DFT (r2SCAN) gives TlAgTe2 in P-4m2 an atomic volume of 35 Å3/atom. As measured, TlAgTe2 (I-4m2) has a volume of 29.23 Å³/atom (diffraction).
DFT (r2SCAN) predicts that Lu2Cu2Se3S in P21 has a computed E_g of 1.3 eV.